First-principles data

With r²SCAN+rVV10, we obtain for Y-substituted GaN in the zinc blende structure, with an Y cation site fraction of 25% (zero pressure, one Ga36Y12N48 SQS) (remark: not checked against measurements) a unit-cell parameter a of 4.675 Å.
Calculations on Zn/Hf co-doped zinc-blende GaN (16.7% Zn and 16.7% Hf, as fractions of cation sites) (zero pressure, one Ga32Zn8Hf8N48 SQS) with LDA (remark: not checked against measurements) yield a unit-cell parameter a of 4.538 Å.
With PBEsol, we obtain for Ca and Si co-doped wurtzite Al0.67Sc0.33N (2.08% and 2.08% of cation sites, respectively) (zero pressure, one Al30Sc16SiCaN48 SQS) (remark: not checked against measurements) a unit-cell parameter a of 3.276 Å and a lattice constant c of 4.989 Å.
With PBEsol, we obtain for ZrO2 (Pca2₁) ((111)-oriented film, -2% biaxial strain) (remark: not checked against measurements) a unit-cell parameter a of 5.210 Å, a b-axis lattice parameter of 5.016 Å and a lattice constant c of 5.039 Å.
With r²SCAN+rVV10, we obtain for anatase-type TiO2 containing 1 oxygen vacancy and 2 Ti-site Dy for every 12 formula units (lowest-energy config. found, stress σ = 0, s.g. P1, ideal anatase axes a ≤ b) (remark: not checked against measurements; the anatase cell is partly reconstructed) a cell parameter a of 3.591 Å, a unit cell parameter b of 3.620 Å, a lattice parameter c of 10.755 Å, a volume per formula unit of 33.98 Å^3 and a max(abs(α − 90°), abs(β − 90°), abs(γ − 90°)) of 12.9 °.
Calculations on rs-GaN with 8.33 cation% Ca and 8.33 cation% Hf (zero pressure, one Ga40Ca4Hf4N48 SQS) with r²SCAN+rVV10 (remark: not checked against measurements) yield a unit-cell parameter a of 4.314 Å.
As measured, YC2 (I4/mmm) has a = 3.664, c = 6.169 Å (CaC2 type, 297 K, neutron diffraction). With PBEsol, we obtain for tetragonal yttrium dicarbide an a-axis lattice constant of 3.6241 Å and a lattice parameter c of 6.1499 Å.
Calculations on w-Al0.67Sc0.33N:Ga with Ga at 33.3% of cation sites (zero pressure, one Sc16Al16Ga16N48 SQS) with LDA yield a unit-cell parameter a of 3.254 Å and a lattice constant c of 5.047 Å.
Calculations on w-GaN:Gd with Gd at 33.3% of cation sites ((0001) film, biaxial strain ε = +1%, one quasi-random cation arrangement in a Ga32Gd16N48 cell) with LDA (remark: not checked against measurements) yield a unit-cell parameter a of 3.407 Å and a lattice constant c of 5.241 Å.
Calculations on layered hexagonal (held flat) GaN with Mg on 16.7% of the cation sites and Ti on 16.7% of the cation sites (stress-free, one quasi-random Ga32Mg8Ti8N48 cell) with r²SCAN+rVV10 (remark: not checked against measurements) yield a unit-cell parameter a of 3.381 Å and a lattice constant c of 4.504 Å.
As measured, ScAu2 (I4/mmm) has a = 3.508, c = 8.725 Å (MoSi2 type). Calculations on ScAu2 (space group I4/mmm) with PBEsol yield an a-axis lattice constant of 3.510 Å and a lattice parameter c of 8.688 Å.
Calculations on perovskite SrTiO3 with 3 Ba for Sr in 4 formula units (lowest arrangement found, (001) film clamped to the lattice of SrRuO3, space group P4mm, pseudocubic axes a ≤ b) with LDA (remark: not checked against measurements; for one orientation of the dopants) yield a cell parameter a of 3.864 Å, a unit cell parameter b of 3.864 Å, a lattice parameter c of 3.999 Å, a volume per formula unit of 59.72 Å^3 and an average M–X–M angle between connected octahedra of 174.8 °.
With r²SCAN+rVV10, we obtain for the Ruddlesden-Popper phase Sr5Ti4O13 ((001) film at +3% biaxial strain, space group Cmc21, the ideal Ruddlesden-Popper cell's axes a ≤ b) (remark: not checked against measurements) a cell parameter a of 4.010 Å, a unit cell parameter b of 4.010 Å, a lattice parameter c of 35.149 Å, a volume per formula unit of 282.54 Å^3 and an average M–X–M angle between connected octahedra of 170.5 °.
With LDA, we obtain for ZrO2 (polar orthorhombic, No. 29) doped with Al and Nb on 12.5% and 12.5% of the cation sites respectively (zero pressure, one Zr24Al4Nb4O64 SQS) (remark: not checked against measurements) a unit-cell parameter a of 5.211 Å, a b-axis lattice parameter of 4.935 Å and a lattice constant c of 4.980 Å.
Calculations on YPt2Si2 (space group I4/mmm) with r²SCAN yield an a-axis lattice constant of 4.174 Å and a lattice parameter c of 9.821 Å.
With PBEsol, we obtain for an anatase cell of 8 TiO2 units with 1 Ca and 2 Ta occupying Ti positions (lowest-energy config. found, stress σ = 0, s.g. P1, ideal anatase axes a ≤ b) (remark: not checked against measurements) a cell parameter a of 3.783 Å, a unit cell parameter b of 3.857 Å, a lattice parameter c of 10.259 Å, a volume per formula unit of 37.43 Å^3 and a max(abs(α − 90°), abs(β − 90°), abs(γ − 90°)) of 0.3 °.
With PBEsol, we obtain for AlN in the NaCl (B1) structure containing 8.33% scandium on the metal sites (zero pressure, one Al44Sc4N48 SQS) a unit-cell parameter a of 4.089 Å.
With PBEsol, we obtain for Al0.67Sc0.33N in the NaCl (B1) structure containing 16.7% lanthanum on the metal sites (zero pressure, one Al24Sc16La8N48 SQS) (remark: not checked against measurements) a unit-cell parameter a of 4.488 Å.
Calculations on In-substituted GaN in the zinc blende structure, with an In cation site fraction of 50% (zero pressure, one Ga24In24N48 SQS) with PBEsol (remark: not checked against measurements) yield a unit-cell parameter a of 4.739 Å.
With PBEsol, we obtain for Ca/Zr co-doped zinc-blende GaN (4.17% Ca and 4.17% Zr, as fractions of cation sites) (zero pressure, one Ga44Ca2Zr2N48 SQS) (remark: not checked against measurements) a unit-cell parameter a of 4.547 Å.
Experiment gives ZrAg (P4/nmm) a = 3.468, c = 6.603 Å (diffraction). With RPBE, we obtain for γ-CuTi-type ZrAg an a-axis lattice constant of 3.524 Å and a lattice parameter c of 6.722 Å.
With r²SCAN+rVV10, we obtain for Be-doped wurtzite Al0.75Sc0.25N with 12.5% cation substitution and compensating N vacancies on 4.17% of N sites (zero pressure, one Al30Sc12Be6N46 SQS) (remark: not checked against measurements) a unit-cell parameter a of 3.203 Å and a lattice constant c of 4.961 Å.
In the lab, Cd (P63/mmc) shows a = 2.973, c = 5.605 Å (hcp, 293 K). Calculations on hcp cadmium with RPBE yield an a-axis lattice constant of 3.081 Å and a lattice parameter c of 5.928 Å.
With PBEsol, we obtain for Hf0.5Zr0.5O2 (polar orthorhombic, No. 29) doped with Ca and Nb on 6.25% and 12.5% of the cation sites respectively (zero pressure, one Hf13Zr13Nb4Ca2O64 SQS) (remark: not checked against measurements) a unit-cell parameter a of 5.247 Å, a b-axis lattice parameter of 5.028 Å and a lattice constant c of 5.064 Å.